Within r²SCAN, fluorite-type silica in Fm-3m is found to have a volume per atom of 7.8 Å³ per atom. In experiments on SiO2 (P3221), the volume is 12.56 Å³/atom (diffraction). ordered W<sub>0.5</sub>Mo<sub>0.5</sub> in Cmmm was studied in PBE (remark: without LO-TO splitting), where its highest phonon wavenumber at q = 0 (without LO–TO splitting) equals 243 cm^-1. Zn<sub>2</sub>MgO<sub>3</sub> in P3m1 was studied in MACE-MPA-0 (machine-learned potential), where its volume per atom equals 12.4 Å³ per atom. ScGaLu<sub>2</sub>S<sub>6</sub> in P-6m2 was studied in MACE-MPA-0 (machine-learned potential), where its G<sub>Hill</sub> equals 22.64 GPa, its Young's modulus (Voigt–Reuss–Hill average) equals 61.85 GPa, its elastic stiffness constant C<sub>11</sub> equals 102.2 GPa, its elastic stiffness constant C<sub>12</sub> equals 71.33 GPa, its elastic stiffness constant C<sub>13</sub> equals 60.03 GPa and its elastic stiffness constant C<sub>33</sub> equals 106.1 GPa. Ti<sub>3</sub>N<sub>2</sub>O<sub>3</sub> in Cmc2<sub>1</sub> (+1.6% (001) biaxial strain) was studied in PET-OMat-S (machine-learned potential), where its strain energy per atom equals 6.641 meV/atom and its ⟨σ<sub>∥</sub>⟩ (tension positive) equals 5.568 GPa. Within rigid-ion Morse (force field), ordered Mg<sub>0.5</sub>Zn<sub>0.5</sub>O in Pmm2 is found to have a B<sub>0</sub> of 136 GPa. ordered Sn<sub>0.25</sub>Ge<sub>0.75</sub> in P-4m2 was studied in PBEsol, where its unit-cell edge length a equals 4.170 Å, its c-axis lattice parameter equals 5.912 Å, its D<sub>calc</sub> equals 5.437 g cm⁻³, its mean nearest-neighbour distance equals 2.528 Å, its minimum first-shell distance around Sn equals 2.616 Å and its largest Sn–ligand distance in the first coordination shell equals 2.616 Å. Within PBE, body-centered cubic potassium (4 GPa) is found to have a unit-cell edge length a of 4.525 Å, a D<sub>calc</sub> of 1.401 g cm⁻³, a mean nearest-neighbour distance of 3.919 Å, a minimum first-shell distance around K of 3.919 Å, a largest K–ligand distance in the first coordination shell of 3.919 Å and a (V − V<sub>0</sub>)/V<sub>0</sub> of -37.16 %. As measured, K (bcc, Im-3m) at ambient pressure has a = 5.344 Å (298 K) and a density of 0.85 g/cm³ (335 K, solid just below melting point, approximate). rock-salt calcium selenide (0.5 GPa) was studied in LDA, where its electron band mass equals 0.36 m₀. orthorhombic germanium monosulfide was studied in GW (G₀W₀@PBE), where its theoretical bandgap equals 1.40 eV. Experimentally, it has a band gap of 1.69 eV (orthorhombic layered, 80 K, optical absorption). cubic perovskite lead titanate (relaxed from Pmmm) was studied in LDA, where its transverse wave speed c<sub>T</sub> in a polycrystalline solid equals 3.510 km/s and its Debye temperature from elastic wave velocities equals 512.7 K. When PbTiO3 (P4mm) is measured, the Debye temperature is 337 K (polycrystal, calorimetric, specific heat). WTa in Cmmm was studied in EAM (force field), where its G<sub>Hill</sub> equals 104.6 GPa, its Young's modulus (Voigt–Reuss–Hill average) equals 275.0 GPa, its polycrystalline Poisson's ratio ν (Hill average) equals 0.315, its longitudinal acoustic velocity (polycrystalline average) equals 4.628 km/s, its transverse wave speed c<sub>T</sub> in a polycrystalline solid equals 2.406 km/s and its Debye temperature from elastic wave velocities equals 313.2 K. Within GW (G₀W₀@PBE), zinc-blende boron phosphide in F-43m ((001)-plane biaxial strain: +2.4%, cell clamped out of plane) is found to have a theoretical direct band gap of 3.976 eV. As measured, BP (F-43m) has a smallest direct gap of 4.25 eV (film, photo- and electroreflectance). Within GFN1-xTB (tight binding), AlGa<sub>2</sub>In<sub>3</sub>P<sub>6</sub> in P3m1 (-1.2% (0001) biaxial strain) is found to have a strain energy per atom of 3.056 meV/atom and a ⟨σ<sub>∥</sub>⟩ (tension positive) of -1.687 GPa. Within CHGNet 0.3.0 (machine-learned potential), Sb2B3N5 in R3m is found to have a volume per atom of 10.1 Å³ per atom. CoTiSi in P-62m was studied in PBE, where its electronic DOS in a window of about ±0.2 eV centered on the Fermi energy equals 0.712 states/eV per atom. Within PBE+D3(BJ), CdCaCl<sub>4</sub> in C2/m (remark: without LO-TO splitting) is found to have a highest phonon wavenumber at q = 0 (without LO–TO splitting) of 255 cm^-1. MgZn3Se4 in P3m1 was studied in PBEsol, where its lowest zone-center optical phonon frequency (negative if imaginary) equals 37.56 cm^-1, its average ε<sub>∞</sub> equals 6.659 and its polarization-averaged long-wavelength refractive index equals 2.580. Within Stillinger-Weber (force field), ZnHgCdTe<sub>3</sub> in Imm2 (+1.5% (001) biaxial strain) is found to have a volume per atom of 32.3 Å³ per atom. Within PET-OMat-S (machine-learned potential), TiCdPr<sub>2</sub>O<sub>6</sub> in Fm-3m is found to have a volume per atom of 13.6 Å³ per atom. Within PET-OMAD-S (machine-learned potential), TaNbAsBi in Imm2 is found to have a B<sub>0</sub> of 143 GPa. SnHfSe<sub>4</sub> in I-4 was studied in MACE-MPA-0 (machine-learned potential), where its volume per atom equals 32.4 Å³ per atom. Within PBE, PtW in P4/mmm (-4.5% [110] uniaxial strain, lateral dimensions fixed) is found to have a lowest zone-center optical phonon frequency (negative if imaginary) of 102.8 cm^-1. Within AM05, GaIn<sub>2</sub>Sb<sub>3</sub> in Imm2 (+3.6% [100] uniaxial strain, lateral dimensions fixed) is found to have a uniaxial stress (tension positive) of 2.528 GPa. Within GLLB-SC, In<sub>2</sub>O<sub>3</sub> (indium oxide) in Fdd2 is found to have an electron band mass of 0.22 m₀. When In2O3 (cubic, Ia-3) is measured, the electron mass is 0.3 m_e. Within PBEsol, rutile WO2 in P42/mnm is found to have an elastic stiffness constant C<sub>33</sub> of 544.8 GPa, an elastic stiffness constant C<sub>44</sub> of 156.5 GPa and a polycrystalline Poisson's ratio ν (Hill average) of 0.283. ZnGeN<sub>2</sub> (zinc germanium nitride) in P3m1 was studied in revPBE, where its E<sub>f</sub> equals 0.00 eV atom⁻¹. A nanosheet of ordered W<sub>0.25</sub>Mo<sub>0.75</sub>S<sub>2</sub> (uniaxial strain ε<sub>xx</sub> = +4.5%, x ∥ shortest lattice vector) was studied in PBE, where its E<sub>vac</sub> − E<sub>CBM</sub> equals 4.47 eV. AgInCl4 in C2/m (+1.5% biaxial strain in the (100) plane) was studied in HSE06, where its theoretical direct band gap equals 2.708 eV. GaTlTeSe in Amm2 was studied in PBE, where its hole conductivity effective mass (directional harmonic mean) equals 0.462 m₀. Within HSE06, Sr3HfZr2O9 in P4/mmm (on the lattice of Sr3HfTi2O9) is found to have a theoretical direct band gap of 5.374 eV. Within HSE06@PBE, a nanosheet of Bi<sub>5</sub>SbSe<sub>9</sub> is found to have a theoretical bandgap of 1.26 eV.